Q: What does r2SCAN give for trigonal Cu$_{2}$HgSrAs$_{2}$ [P-3m1] (remark: without LO-TO splitting)?
A: The top optical phonon is 184 cm⁻¹.

Task: estimate the rev-vdW-DF2 result for hexagonal VW$_{5}$N$_{6}$ [P-6m2].
Answer: density of states within about 0.4 eV of the Fermi level 0.491 states/eV per atom

Q: What does PBEsol on HSE06 bands + SOC give for SrCa2Te3 [P-3m1]?
A: The electron mobility at 300 K (mean over directions) is 75.80 cm²/(V s), the electron mobility at 300 K (in the basal plane) is 75.62 cm²/(V s), the electron mobility at 300 K (along c) is 76.15 cm²/(V s), the hole mobility at 300 K (mean over directions) is 59.12 cm²/(V s), the hole mobility at 300 K (in the basal plane) is 56.69 cm²/(V s) and the hole mobility at 300 K (along c) is 64.00 cm²/(V s).

Q: What does PBEsol give for GdYIr3Ga [R3m] (at 8 GPa)?
A: The density of states within about 0.2 eV of the Fermi level is 0.546 states/eV per atom, the spin polarisation near the Fermi level is 0.40 % and the largest spin moment on one atom is 6.963 μB.

Q: What does GW (G0W0@HSE06) give for rhombohedral AlGa$_{2}$ScO$_{6}$ [R-3]?
A: The calculated smallest direct gap is 6.644 eV.

Q: What does CHGNet 0.3.0 (machine-learned potential) give for rhombohedral Cu$_{3}$Ir$_{4}$ [R3] (under 5 GPa)?
A: The lowest optical phonon at the zone centre (negative if imaginary) is 32.93 cm⁻¹.

Task: estimate the HSE06 result for Ca2HfNbSb4 [P2/m].
Answer: energy of formation -0.7 eV per atom

Q: What does HSE06 give for tetragonal Bi$_{2}$Mg$_{2}$Sr [I4/mmm] (+1% (001) biaxial strain)?
A: The lowest optical phonon at the zone centre (negative if imaginary) is 45.38 cm⁻¹.

Q: What does r2SCAN give for orthorhombic Zn$_{2}$MgS$_{3}$ [Cmc2$_{1}$]?
A: The volume is 21 Å³ per atom.

Q: What does PBEsol+SOC give for triclinic Sc$_{2}$MnS$_{2}$Se$_{2}$ [P1]?
A: The largest spin moment on one atom is 4.212 μB and the largest orbital moment on one atom, in size is 0.009 μB.

Task: estimate the PET-OMat-S (machine-learned potential) result for cubic tricopper nitride (+2.25% (001) biaxial strain).
Answer: volume 14 Å³ per atom
Measurements on unstrained Cu3N (Pm-3m) find a volume of 13.87 Å³/atom (diffraction).

Task: estimate the rSCAN result for cubic RuScBa$_{2}$O$_{6}$ [Fm-3m] (remark: not the ground state).
Answer: calculated band gap 0.6 eV

Q: What does PBEsol give for tetragonal PbSrN$_{2}$ [I-42d] (remark: doubtful: the cell is unstable against strain in DFT)?
A: The elastic constant C11 is 192.5 GPa, the elastic constant C12 is 63.05 GPa, the elastic constant C13 is 57.49 GPa, the elastic constant C33 is 58.33 GPa and the elastic constant C44 is 34.45 GPa.

Task: estimate the r2SCAN result for orthorhombic ordered Ba$_{0.25}$Sr$_{0.5}$Ca$_{0.25}$O [Cmmm] (-1.6% (001) biaxial strain).
Answer: lowest optical phonon at the zone centre (negative if imaginary) 85.65 cm⁻¹, mean electronic relative permittivity 3.685 and long-wavelength refractive index (mean over directions) 1.920

Q: What does HSE06 give for orthorhombic InBiPb$_{2}$S$_{5}$ [Cmc2$_{1}$]?
A: The volume is 26 Å³ per atom.

Q: What does rSCAN give for trigonal PtTiTe$_{4}$ [P-3m1] (remark: doubtful: it includes the strain energy of another functional's geometry)?
A: The energy of formation is -0.6 eV per atom.

Task: estimate the RPA@r²SCAN result for orthorhombic barium disulfide [Immm].
Answer: energy of formation -1.8 eV per atom

Q: What does EAM (force field) give for trigonal Al$_{5}$Ag [P-3m1]?
A: The volume is 17 Å³ per atom.

Q: What does BEEF-vdW give for CoPtSi4 [P4/mmm]?
A: The bulk modulus is 157 GPa.

Task: estimate the r²SCAN0+SOC result for rhombohedral SnLa$_{2}$CaO$_{6}$ [R3].
Answer: calculated band gap 6.6 eV

Q: What does SevenNet-0 (machine-learned potential) give for orthorhombic CdHgBeSe$_{3}$ [Imm2]?
A: The lowest optical phonon at the zone centre (negative if imaginary) is 28.03 cm⁻¹.

Task: estimate the r2SCAN result for Mg6ZrTe8 [Fm-3m].
Answer: volume 28 Å³ per atom

Q: What does r²SCAN+SOC give for BaZrCu [P4/nmm]?
A: The energy of formation is 0.1 eV per atom.

Task: estimate the PBEsol result for tetragonal Al$_{3}$NiRu$_{4}$Ti$_{2}$ [P4mm].
Answer: elastic constant C33 367.1 GPa, elastic constant C44 90.89 GPa, Poisson's ratio (Hill average) 0.287, longitudinal speed of sound in a polycrystal 6.667 km/s, transverse speed of sound in a polycrystal 3.642 km/s and elastic Debye temperature 509.5 K

Task: estimate the mBEEF result for MnRu3Sn8 [P422] (remark: doubtful: it includes the strain energy of another functional's geometry).
Answer: energy of mixing from MnSn2 and RuSn2 in the I4/mcm structure -39.06 meV/atom

Task: estimate the r2SCAN result for monoclinic Pb$_{7}$Y$_{4}$Ge [Cm].
Answer: mean distance from Ge to its 2 nearest neighbours 3.097 Å and mean distance from Pb to its 2 nearest neighbours 3.128 Å

Task: estimate the DD-r²SCANH+SOC result for orthorhombic GaY$_{3}$O$_{6}$ [Cmc2$_{1}$].
Answer: calculated band gap 6.7 eV
In experiments on it, the band gap is 5.49 eV (powder, UV-visible absorption).

Task: estimate the HSE06 result for orthorhombic Mg$_{2}$SbN$_{3}$ [Cmc2$_{1}$] (lattice parameters set to Mg$_{2}$AsN$_{3}$ values).
Answer: calculated smallest direct gap 3.179 eV

Task: estimate the r2SCAN result for triclinic CuSc$_{3}$O$_{6}$ [P-1] (remark: doubtful).
Answer: hole mass (harmonic mean over directions) 1.285 m_e

Q: What does PBEsol give for tetragonal Al$_{4}$W$_{2}$Nb$_{5}$Ti [I4mm] (applied [110]–[001] shear of +2.4%) (remark: without LO-TO splitting)?
A: The top optical phonon is 335 cm⁻¹.

Q: What does WC give for CsBrF2 [Pnnm]?
A: The volume is 26 Å³ per atom.

Q: What does PET-OMAD-S (machine-learned potential) give for trigonal ordered GaP$_{0.5}$As$_{0.5}$ [P3m1]?
A: The volume is 21 Å³ per atom.